Simulation summary

Ba2AgP [R-3m] | r²SCAN | electron effective mass 0.34 m_e
Li2GaRhO4 [P2/m], in the Li2InRhO4 lattice | r2SCAN+D3(BJ)-ATM | computed lowest direct bandgap 1.808 eV
hexagonal MnCoGe [P63/mmc], (10-10) biaxial strain, ε = +2.4% | TM | density of electronic states g(E) within roughly 0.2 eV on either side of the Fermi level 0.688 states/eV per atom | spin polarization ratio near the Fermi energy -10.51 % | highest spin magnetic moment among all atomic sites 3.347 μB; vs measured: MnCoGe (hexagonal Ni2In-type, P63/mmc): ordered moment = 2.4 μB (for Mn, NMR)
CaAl2Se4 [I-4] | SOGGA (remark: doubtful: it relaxed to a cell whose proportions differ from the given one's by over 8%) | mean atomic volume 24.7 A^3/atom
ZnO [F-43m], -1.2% uniaxial strain along [001] | HSE06 | computed lowest direct bandgap 2.353 eV | energy relative to the unstrained structure 0.332 meV/atom | applied uniaxial stress (σ > 0 for tension) -0.728 GPa; vs measured: unstrained ZnO (zinc blende, F-43m): band gap = 3.27 eV
LaTi2PdAu [I4mm] | MACE-MPA-0 (machine-learned potential) | Hill shear modulus 8.76 GPa | modulus of elasticity (Hill average) 25.48 GPa | c11 106.0 GPa | c12 82.77 GPa | c13 92.27 GPa | c33 103.3 GPa
ordered Mg0.25Zn0.75S0.5Te0.5 [R3m] | r²SCAN | harmonic average of the effective mass of holes over crystal directions 0.355 m_e
PdCuZnAl [F-43m] | HSE06 | computed bandgap 0.00 eV
SnSeS4 [P2/m] | optB88-vdW (remark: doubtful) | electron effective mass 0.32 m_e
Lu6TeO12 [R-3], on the lattice of Y6TeO12 | LDA+U | computed bandgap 2.35 eV
Ni2Au [Fd-3m] | r2SCAN-L | density of electronic states g(E) within roughly 0.2 eV on either side of the Fermi level 0.994 states/eV per atom
rhombohedral Bi2Se3 [R-3m], +1.2% uniaxial strain along [11-20] | GFN1-xTB (tight binding) | mean atomic volume 25.8 A^3/atom; vs measured: unstrained Bi2Se3 (R-3m): volume = 28.38 Å³/atom (diffraction)